## Hg<sub>3</sub>SeTe<sub>2</sub> (space group C2)
LC-ωPBE results
calculated minimum direct energy gap: 5.726 eV

## MgCd<sub>2</sub>ZnTe<sub>4</sub> (space group R3m)
HSE results
calculated minimum direct energy gap: 1.820 eV

## Ag<sub>2</sub>CdSiSTe<sub>3</sub> (space group Cm)
MS-PBEl results
calculated minimum direct energy gap: 0.601 eV

## MgCuGaTe<sub>3</sub> (space group Cm)
HSE results
calculated minimum direct energy gap: 1.241 eV
G<sub>H</sub>: 19.87 GPa
Hill-averaged Young's modulus: 51.98 GPa
Hill-averaged Poisson ratio: 0.308
speed of sound (longitudinal, polycrystalline): 3.770 km/s
v<sub>t</sub> (polycrystal): 1.986 km/s

## MgGa2SnN4 (space group Pmm2), -3.6% uniaxial strain along [010], other dimensions held
DD-RSH-CAM results
calculated minimum direct energy gap: 2.189 eV

## Sc<sub>3</sub>Y<sub>2</sub>Ga<sub>2</sub>N<sub>7</sub> (space group R3m)
HSE results
calculated minimum direct energy gap: 2.107 eV

## LuNbSe4 (space group C2/c), -0.5% biaxial strain in the (001) plane
MGGAC results
calculated minimum direct energy gap: 0.486 eV

## Al<sub>8</sub>PAs<sub>3</sub>Sb<sub>4</sub> (space group C2), under uniaxial strain of -0.75% in the [010] direction
GGA-PBEsol results
calculated minimum direct energy gap: 1.059 eV

## C<sub>3</sub>H<sub>7</sub>NO<sub>2</sub>Te (space group P2<sub>1</sub>2<sub>1</sub>2<sub>1</sub>)
HSE06+D3(BJ) results
calculated minimum direct energy gap: 4.497 eV

## Pb3Ge5Se2Te6 (space group Cm), +0.5% uniaxial strain along [100]
LAK results
calculated minimum direct energy gap: 0.735 eV

## Sr<sub>2</sub>Cu<sub>2</sub>MgO<sub>2</sub>Se<sub>2</sub> (space group I4/mmm)
DD-r2SCANH results
calculated minimum direct energy gap: 2.667 eV

## KCuBi2O2Se2 (space group P-4m2), on the lattice of AgCuBi2O2Se2
WC results
calculated minimum direct energy gap: 0.927 eV

## LiCd<sub>2</sub>GaSe<sub>4</sub> (space group I-4)
r²SCAN results
calculated minimum direct energy gap: 1.759 eV

## C<sub>4</sub>H<sub>10</sub>N<sub>2</sub>O<sub>4</sub> (space group Pccn), under biaxial strain of -2% in the (010) plane
LDA results
calculated minimum direct energy gap: 5.136 eV

## C17H13F3O5S (space group P-1), at 1 GPa
rVV10 results
calculated minimum direct energy gap: 1.665 eV

## GeSc<sub>2</sub>S<sub>4</sub> (space group C2/m)
HSE results
calculated minimum direct energy gap: 1.815 eV

## C<sub>20</sub>H<sub>18</sub> (space group C2), external pressure of 1.5 GPa
non-SCC DFTB+LJ (tight binding) results
calculated minimum direct energy gap: 3.852 eV

## C<sub>4</sub>H<sub>4</sub>O<sub>2</sub> (space group P2<sub>1</sub>), external pressure of 1.5 GPa
DD-r2SCANH results
calculated minimum direct energy gap: 6.865 eV

## alpha-TeO<sub>2</sub>
DD-RSH-CAM results
calculated minimum direct energy gap: 4.840 eV
median optical transition energy: 8.149 eV
lab value: smallest direct gap 3.79 eV (alpha-TeO2 (paratellurite), powder, diffuse reflectance spectroscopy)

## SrHfS<sub>3</sub> (space group Cmcm)
M08-SO results
calculated minimum direct energy gap: 3.997 eV

## α-GeSe (space group Pnma)
HSE results
calculated minimum direct energy gap: 1.405 eV
lab value: smallest direct gap 1.21 eV (orthorhombic layered, 300 K, photoreflectance)

## Rb2CuAuCl2Br4 (space group I4/mmm)
HLE17 results
calculated minimum direct energy gap: 0.663 eV

## Ga7AlSe8 (space group P3m1)
DD-RSH-CAM results
calculated minimum direct energy gap: 2.289 eV

## Mg<sub>2</sub>SnO<sub>4</sub> (space group C2/m)
HSE results
calculated minimum direct energy gap: 4.565 eV

## Sn<sub>2</sub>SO<sub>5</sub> (space group P-42<sub>1</sub>c)
HSE results
calculated minimum direct energy gap: 4.613 eV

## YAsO<sub>4</sub> (space group P2<sub>1</sub>/c)
PBEsol0 results
calculated minimum direct energy gap: 4.805 eV

## HgZn<sub>3</sub>Se<sub>3</sub>Te (space group R3m)
HSE results
calculated minimum direct energy gap: 1.109 eV

## CS<sub>2</sub> (space group P4<sub>2</sub>/mnm), external pressure of 6 GPa
HSE06+D3 results
calculated minimum direct energy gap: 3.021 eV

## C<sub>18</sub>H<sub>8</sub>N<sub>4</sub>O<sub>2</sub> (space group C2/m), external pressure of 1 GPa
DSH results
calculated minimum direct energy gap: 3.488 eV

## POI3 (space group Pmn21)
HSE06+D3 results
calculated minimum direct energy gap: 3.274 eV
hole effective mass (harmonic mean over directions): 1.229 mₑ

## SnGeSi<sub>6</sub> (space group I-4), +2.4% equibiaxial strain in (100), other strain components zero
WC results
calculated minimum direct energy gap: 0.473 eV

## Hg<sub>2</sub>GaAlCl<sub>4</sub> (space group Cm)
GGA-PBEsol results
remark: doubtful
calculated minimum direct energy gap: 1.302 eV